Calculated properties

Experimentally, GeS (orthorhombic (GeS-type, Pnma)) has an ionisation energy of 5.7 eV (photoemission). LDA gives a sheet of orthorhombic GeS in Pnma (2 layers) an ionization potential of 5.10 eV.
PBEsol predicts that the (010) surface plane of AlBN2 in Cm (d_slab = 6.7 Å) has an ionization potential of 5.01 eV.